Calculated properties

Q: What does PBEsol give for CaBi2O6 (P-31m) (+0.5% biaxial strain in the (10-10) plane) (remark: doubtful)?
A: The directionally averaged hole effective mass (harmonic mean) is 3.562 mₑ.

Q: What does SCAN give for Ba3In2O6 (I4/mmm)?
A: The mean atomic volume is 17.3 Å³ per atom.
In experiments on Ba3In2O6 (I4/mmm), the volume is 17.33 Å³/atom (diffraction).

Task: estimate the PBEsol result for double perovskite Ba2MoO6Zn.
Answer: lattice parameter a 8.065 Å, density ρ 6.736 g/cm^3 and average nearest-neighbor distance 2.127 Å
Experimentally, Ba2MoO6Zn (Fm-3m) has a = 8.103 Å.

Task: estimate the PBEsol result for tetragonal Ti-Ru-Ni compound TiRu2Ni (P4/mmm).
Answer: heat of formation -0.30 eV per atom

Q: What does TASK give for CsCl-type ruthenium monoaluminide ((110)-plane biaxial strain: +1.6%)?
A: The computed Eg is 0.00 eV.
Experimentally, unstrained RuAl (Pm-3m) has a band gap of 0 eV (metallic, no gap).

Task: estimate the r2SCAN+rVV10 result for rhombohedral ruthenium cobalt nickel silicide RuCo2Ni2Si10 (R3m) ((0001)-plane biaxial strain: -3.6%).
Answer: DOS near EF (about ±0.4 eV) 0.238 states/eV per atom

Q: What does r²SCAN give for tetragonal OSe3Sr4 (P4/mmm)?
A: The CBM effective mass is 0.45 mₑ.

Q: What does PBEsol give for rhombohedral Ti-Co compound TiCo3 (R-3m)?
A: The magnetic moment per atom is 0.67 μB/atom.

Q: What does r²SCAN give for rhombohedral lutetium bismuth oxide LuBiO2 (R-3m) (+1.5% [0001] uniaxial strain)?
A: The mean transverse strain ε_trans is -0.344 %.

Q: What does r2SCAN+D3(BJ) give for Cu2Te (Cmcm)?
A: The heat of formation is 0.05 eV per atom.
Measurements on Cu2Te (phase not stated) find a formation enthalpy of -10 kcal/mol (298 K).

Q: What does r²SCAN give for triclinic silver gold gallium telluride AgAuGa2Te8 (P-1)?
A: The lattice parameter a is 6.780 Å, the unit cell dimension b is 6.979 Å, the length of lattice vector c is 8.337 Å, the density ρ is 7.308 g/cm^3 and the average nearest-neighbor distance is 2.775 Å.

Q: What does rMS-RPBEl give for monoclinic V-Cr compound VCr2 (P21/m) (lattice parameters set to VMo2 values)?
A: The DOS near EF (about ±0.2 eV) is 0.929 states/eV per atom.

Q: What does B1WC give for triclinic C10H4Cl2N2S (P-1) (under 1.5 GPa)?
A: The computed min. direct gap is 2.322 eV.

Q: What does r²SCAN give for rhombohedral CN4Nb5 (R-3m)?
A: The lattice parameter a is 3.133 Å, the length of lattice vector c is 38.36 Å, the density ρ is 8.136 g/cm^3, the average nearest-neighbor distance is 2.195 Å, the minimum distance from N to its nearest neighbors is 2.191 Å and the longest N–X distance (X = first-shell neighbor) is 2.287 Å.

Q: What does PET-OMAD-S (machine-learned potential) give for CuAsSe4 (C2/m)?
A: The mean atomic volume is 19.6 Å³ per atom.

Q: What does HSE06 give for tetragonal AgAlKS4Tl (I-4)?
A: The CBM effective mass is 0.30 mₑ.

Q: What does PET-OMat-S (machine-learned potential) give for orthorhombic As3Ge2PZn2 (Fmm2)?
A: The energy relative to the C2 ordering is 17.66 meV atom⁻¹.

Q: What does r2SCAN+rVV10 give for rhombohedral magnesium tin sulfide MgSnS3 (R-3)?
A: The directionally averaged hole effective mass (harmonic mean) is 0.801 mₑ.

Task: estimate the r²SCAN result for BaBiCuTe3 (Cmcm).
Answer: lattice parameter a 4.523 Å, unit cell dimension b 14.71 Å, length of lattice vector c 11.66 Å, density ρ 6.785 g/cm^3 and average nearest-neighbor distance 2.893 Å

Task: estimate the rev-vdW-DF2 result for trigonal HfS2Se4Ti2 (P3m1) (remark: doubtful: two programs disagree under rev-vdW-DF2).
Answer: computed Eg 0.00 eV

Q: What does r²SCAN give for monoclinic gold indium germanide Au6In2Ge (C2/m) (lattice parameters set to Au6In2Ag values)?
A: The DOS near EF (about ±0.2 eV) is 0.356 states/eV per atom.

Q: What does PET-MAD-S 1.6 (machine-learned potential) give for tetragonal FIRb (I4/mmm)?
A: The second-order elastic constant C44 is 2.52 GPa and the ν_VRH is 0.349.

Q: What does PBEsol give for orthorhombic scandium zinc silicide Sc3Zn4Si4 (Immm) (-2.4% [010] uniaxial strain)?
A: The mean atomic volume is 15.8 Å³ per atom.

Q: What does vdW-DF-C09 give for orthorhombic Cd2Mg2SSe2Te (Amm2)?
A: The mean atomic volume is 28.2 Å³ per atom.